{"formula": "trigonal MnSb2O6", "sg": "#162", "xc": "DFT-HSE06", "magnetization M [μ_B/atom]": 0.56, "expt.": "saturation moment per atom = 0.5444 μB (powder, in a saturating field, 2.4 K, pulsed-field magnetisation up to 25 T)"}
{"formula": "monoclinic PbMnBr4", "sg": "#10", "xc": "r2SCAN+rVV10", "magnetization M [μ_B/atom]": 0.83}
{"formula": "MnAlSi", "sg": "I4mm", "case": "(110) surface, 4.2 Å film", "xc": "HSE06+SOC", "magnetization M [μ_B/atom]": 0.98}
{"formula": "L21 MnCu2In", "xc": "AM05", "magnetization M [μ_B/atom]": 0.92, "expt.": "saturation moment per atom = 0.988 μB (L21, spontaneous magnetisation at 4.2 or 5 K)"}
{"formula": "(010) orthorhombic Fe2Pt3Al surface", "sg": "#65", "case": "17.5 Å film", "xc": "DFT-HSE06", "magnetization M [μ_B/atom]": 1.21}
{"formula": "CoPt2O6", "case": "(10-10) film, about 13 Å thick (on the ordered crystal's own axes), with Se for the outermost O", "xc": "HSE03", "magnetization M [μ_B/atom]": 0.41}
{"formula": "rhombohedral IrCo7", "sg": "#166", "xc": "DFT-r2SCAN", "magnetization M [μ_B/atom]": 1.73}
{"formula": "(010) orthorhombic Fe3B surface", "sg": "#62", "case": "16.3 Å film", "xc": "DFT-HSE06", "magnetization M [μ_B/atom]": 1.97}
{"formula": "monoclinic Co2Cu2Ni", "sg": "#12", "xc": "DFT-PBEsol", "magnetization M [μ_B/atom]": 0.76}
{"formula": "orthorhombic Pt4NiCo5", "sg": "#65", "xc": "AM05", "magnetization M [μ_B/atom]": 1.13}
{"formula": "(110) tetragonal Ti3Au5 surface", "sg": "#123", "case": "12.0 Å film", "xc": "DFT-PBEsol", "magnetization M [μ_B/atom]": 0.12}
{"formula": "tetragonal URu2Si2", "sg": "#139", "xc": "PBEsol+SOC", "remark": "not the ground state", "magnetization M [μ_B/atom]": 0.25}
{"formula": "cubic Mn3Pt", "sg": "#221", "xc": "DFT-r2SCAN", "magnetization M [μ_B/atom]": 3.06}
{"formula": "monoclinic Co3RuAg6Cu6", "sg": "#6", "xc": "HSE12", "magnetization M [μ_B/atom]": 0.45}
{"formula": "(100) orthorhombic AgCuF3 surface", "sg": "#62", "case": "5.5 Å film", "xc": "WC", "remark": "doubtful", "magnetization M [μ_B/atom]": 0.00}
{"formula": "Pt5Ni", "case": "(010) film, about 12 Å thick, with Cu for the outermost Pt", "xc": "vdW-DF2", "magnetization M [μ_B/atom]": 0.17}
{"formula": "monoclinic HfZr2Fe7Co2", "sg": "#5", "xc": "DFT-r2SCAN", "magnetization M [μ_B/atom]": 1.46}
{"formula": "Ti4CoPd", "sg": "P4/mmm", "xc": "DFT-r2SCAN", "magnetization M [μ_B/atom]": 0.10}
{"formula": "Fe3Ga", "case": "(10-10) film, about 13 Å thick, with Co for the outermost Fe", "xc": "DFT-PBEsol", "magnetization M [μ_B/atom]": 1.54}
{"formula": "(100) tetragonal RbGdTe4 surface", "sg": "#125", "case": "10.1 Å film", "xc": "HSEsol", "magnetization M [μ_B/atom]": 1.17}
{"formula": "Fe3Al5", "sg": "P4/mmm", "case": "(110) surface, 4.1 Å film", "xc": "DFT-HSE06", "magnetization M [μ_B/atom]": 0.86}
{"formula": "Fe4Zn3", "case": "(001) film, about 10 Å thick ({100} on the underlying cubic axes), with Hg for the outermost Zn", "xc": "DFT-PBEsol", "magnetization M [μ_B/atom]": 1.28}
{"formula": "ScFeO3", "sg": "Pnma", "xc": "DFT-r2SCAN", "magnetization M [μ_B/atom]": 1.00}
{"formula": "(001) monoclinic GdS2 surface", "sg": "#14", "case": "3.9 Å film", "xc": "DFT-PBEsol", "magnetization M [μ_B/atom]": 2.33}